According to r²SCAN, LiCdPtSn (space group F-43m) has a K0 of 96 GPa.

At the MACE-MPA-0 (machine-learned potential) level, CuPt-ordered Al0.5Ga0.5As shows a K0 of 74 GPa.

At the PET-OMat-S (machine-learned potential) level, La2CoAlO6 (space group P4/mmm) shows a K0 of 177 GPa.

According to r²SCAN, hexagonal La2O3 (space group No. 164) has a K0 of 123 GPa. In the lab, La2O3 (P-3m1) shows a bulk modulus of 102 GPa (powder, high-pressure X-ray diffraction).

At the PET-OMat-S (machine-learned potential) level, HgCd3STe3 (space group No. 156) shows a K0 of 37 GPa.

At the PET-OMat-S (machine-learned potential) level, Al2Ta5C3 (space group No. 166) shows a K0 of 205 GPa.

According to PET-OMat-S (machine-learned potential), SnSi2C3 (space group No. 119) has a K0 of 174 GPa.

According to r²SCAN, LaTe (space group Fm-3m) (on the lattice of LaSe) has a K0 of 123 GPa.

At the GGA-PBEsol level, ordered Ta0.5Nb0.5C (space group No. 123) shows a K0 of 334 GPa.

According to SevenNet-0 (machine-learned potential), RhAgCuIn (space group Pmmm) has a K0 of 125 GPa.

According to GGA-PBEsol, hexagonal-diamond Ge has a K0 of 66 GPa. Experimentally, Ge (diamond, Fd-3m) has a bulk modulus of 75 GPa (300 K).

At the SevenNet-l3i5+D3(BJ) (machine-learned potential) level, TaAlPb2O6 (space group No. 123) shows a K0 of 179 GPa.

According to GGA-PBEsol, VPtSi (space group No. 216) has a K0 of 181 GPa.

At the SevenNet-l3i5 (machine-learned potential) level, Sn4Ni3Au (space group No. 10) shows a K0 of 104 GPa.

According to GGA-PBE, Heusler SnNi2Mn has a K0 of 141 GPa.

According to PET-OMat-S (machine-learned potential), NiCr2Se4 (space group Fd-3m) has a K0 of 76 GPa.

At the LDA level, NaCl-type SnP shows a K0 of 83 GPa.

At the PET-MAD-S 1.6+D3(BJ) (machine-learned potential) level, InTe (space group No. 12) (remark: doubtful: it relaxed to a cell whose proportions differ from the given one's by over 8%) shows a K0 of 24 GPa. When InTe (I4/mcm) is measured, the bulk modulus is 28.7 GPa (high-pressure diffraction).

At the PET-OMat-S (machine-learned potential) level, SnHf5N8 (space group F-43m) shows a K0 of 198 GPa.

At the GFN1-xTB (tight binding) level, B3NP2 (space group No. 44) shows a K0 of 208 GPa.

At the MACE-MPA-0 (machine-learned potential) level, Al2GeSiO7 (space group No. 8) shows a K0 of 161 GPa.

At the GGA-PBEsol level, ordered AlSb0.8As0.2 (space group No. 82) shows a K0 of 57 GPa.

According to optB88-vdW, ZrTiN2 (space group P4/mmm) has a K0 of 256 GPa.

At the SevenNet-l3i5 (machine-learned potential) level, ScLiF4 (space group No. 166) shows a K0 of 62 GPa.